First-principles data

ZrSiC2 in P3m1, No. 156, P3m1 ordered phase, 38% dissimilar pairs
functional: rSCAN
hole eff. mass (directional harmonic avg.): 0.298 m_e

NaLiNb2O6 in R3, No. 146, -2.4% strain applied along the [0001] axis
functional: GLLB-SC
hole eff. mass (directional harmonic avg.): 3.440 m_e

La5AlO9 in R3, No. 146
functional: WC
formation energy from the elements: -3.43 eV atom⁻¹

WTi3Se3Te5 in P3m1, No. 156, with the lattice vectors of WMo3Se3Te5
functional: rev-vdW-DF2
computed bandgap energy: 0.00 eV

TiWN in Cm
functional: SCAN
N(E) within ~0.2 eV of E_F: 0.344 states/eV per atom

InGa4Sb5 in R3m, +2% biaxial strain in the (0001) plane
functional: DFT-r2SCAN
remark: doubtful: the gap is so narrow that the bands may be crossed or inverted
computed min. direct gap: 0.118 eV

orthorhombic GeS
functional: GW (G0W0 from PBE)
computed min. direct gap: 1.750 eV
expt.: smallest direct gap 1.7 eV (single crystal, 20 K, photoreflectance)

FePtNi2 in Pmma, No. 51, +1.5% equibiaxial strain in (100)
functional: EAM (force field)
energy difference ΔE with respect to the unstrained lattice: 4.390 meV atom⁻¹
mean in-plane stress (negative in compression): 3.972 GPa

MnTiO3-II, -1.5% equibiaxial strain in (0001)
functional: DFT-r2SCAN
remark: doubtful
electron effective mass: 2.38 m_e

ZnTe in F-43m, +2% biaxial strain in the (001) plane
functional: MACE-MPA-0 (machine-learned potential)
energy difference ΔE with respect to the unstrained lattice: 3.935 meV atom⁻¹
mean in-plane stress (negative in compression): 1.038 GPa

Mo3VTe8 in P-6m2, No. 187, +3% equibiaxial strain in (0001)
functional: DFT-r2SCAN
largest on-site spin moment: 1.377 μ_B

monoclinic wolframite ScNbO4, +2% (001) biaxial strain, out-of-plane dimension fixed
functional: DFT-PBEsol
computed min. direct gap: 3.436 eV
expt.: unstrained ScNbO4 (monoclinic wolframite-type, P2/c): band gap 4.8 eV (powder, UV-vis diffuse reflectance)

zinc-blende GaN, +3% (110) biaxial strain, out-of-plane dimension fixed
functional: GW (G0W0 from PBEsol)
computed min. direct gap: 2.261 eV
expt.: unstrained GaN (zincblende, F-43m): band gap 3.3 eV (low temperature)

PbGe2Si3N8 in Pm, No. 6
functional: DFT-PBE
computed min. direct gap: 1.434 eV

Ga4PAsSb2 in P3m1, No. 156, with the lattice vectors of In4PAsSb2
functional: DFT-PBEsol
bulk modulus: 18 GPa

TiSiGe in F222, No. 22
functional: DFT-PBEsol
volume per atom: 14.6 Å3/atom